| compound | symmetry | expt. | functional | mean atomic volume [A^3/atom] |
|---|---|---|---|---|
| hexagonal GeO2 | - | volume 13.54 Å³/atom (298 K, diffraction) | LDA | 12.9 |
| Bi2Te2S | R-3m | volume 32.29 Å³/atom (diffraction) | PET-OMAD-S+D3(BJ) (machine-learned potential) | 28.8 |